First-principles data

Ru3Pd3Ge2Si (#174) / r²SCAN / atomic volume: 15 Å^3/atom
coesite (SiO2) (C2/c), -0.5% biaxial strain in the (010) plane / PET-OMat-S+D3(BJ) (machine-learned potential) / atomic volume: 11 Å^3/atom; vs measured: unstrained SiO2 (C2/c): volume 11.45 Å³/atom (diffraction)
MgZn5S2Te4 (#156), at 6 GPa / SevenNet-l3i5+D3(BJ) (machine-learned potential) / atomic volume: 24 Å^3/atom
MgZn2O3 (#156), +1.5% biaxial strain in the (0001) plane / PET-OMat-S+D3(BJ) (machine-learned potential) / atomic volume: 12 Å^3/atom
aluminium phosphide (#136), -1.5% uniaxial strain along [001] / GFN1-xTB (tight binding) / atomic volume: 22 Å^3/atom
cadmium(II) oxide (#216) / vdW-DF-cx / atomic volume: 16 Å^3/atom; vs measured: CdO (Fm-3m): volume 12.95 Å³/atom (diffraction)
Ta2Nb7 (#12), +2% biaxial strain in the (100) plane / r²SCAN / atomic volume: 18 Å^3/atom
Al6N5As (#157) / r²SCAN / atomic volume: 12 Å^3/atom
ordered Zn0.5Cd0.5Te (#115), 1 + 1 superlattice / GGA-PBEsol / atomic volume: 31 Å^3/atom
PbZnS2 (#31) / DFT-LDA / atomic volume: 23 Å^3/atom
3R-tungsten disulphide, -1.2% uniaxial strain along [1-100] / GFN1-xTB (tight binding) (remark: doubtful: it relaxed to a cell whose proportions differ from the given one's by over 8%) / atomic volume: 17 Å^3/atom; vs measured: unstrained WS2 (R3m): volume 17.74 Å³/atom (diffraction)
mercurous nitrite (#14) / PET-MAD-S 1.6+D3(BJ) (machine-learned potential) / atomic volume: 17 Å^3/atom
hexagonal La2O3 (P-3m1), -3% uniaxial strain along [11-20] / r²SCAN / atomic volume: 16 Å^3/atom; vs measured: unstrained La2O3 (Ia-3): volume 18.62 Å³/atom (diffraction)
ordered In0.8Ga0.2As0.6Sb0.4 (#160), +1.5% biaxial strain in the (11-20) plane / GGA-PBEsol / atomic volume: 30 Å^3/atom
HfPt3S3Se5 (#6) / rev-vdW-DF2 / atomic volume: 22 Å^3/atom
ordered Mg0.5Zn0.5Sr (#123) / vdW-DF2 / atomic volume: 34 Å^3/atom
Na3CdH5 (#140) / MACE-MPA-0 (machine-learned potential) / atomic volume: 14 Å^3/atom
In2Ga3P4Sb (R3m) / BEEF-vdW / atomic volume: 25 Å^3/atom
V2GaC MAX phase, -1.5% biaxial strain in the (0001) plane / SevenNet-0 (machine-learned potential) / atomic volume: 12 Å^3/atom
SrPdP (#109), -1.5% uniaxial strain along [100] / HSE12 / atomic volume: 21 Å^3/atom
ScAgZrS4 (#74) / r2SCAN+rVV10 / atomic volume: 22 Å^3/atom
magnetite (ferroferric oxide) (#227), at 20 GPa / HSE / atomic volume: 10 Å^3/atom; vs measured: Fe3O4 (Fd-3m) at ambient pressure: volume 10.51 Å³/atom (14 K, diffraction)
ThCr2Si2-type LaCo2P2 (I4/mmm) / GGA-PBEsol / atomic volume: 15 Å^3/atom
Hf4RhGa (#123) / HSE / atomic volume: 19 Å^3/atom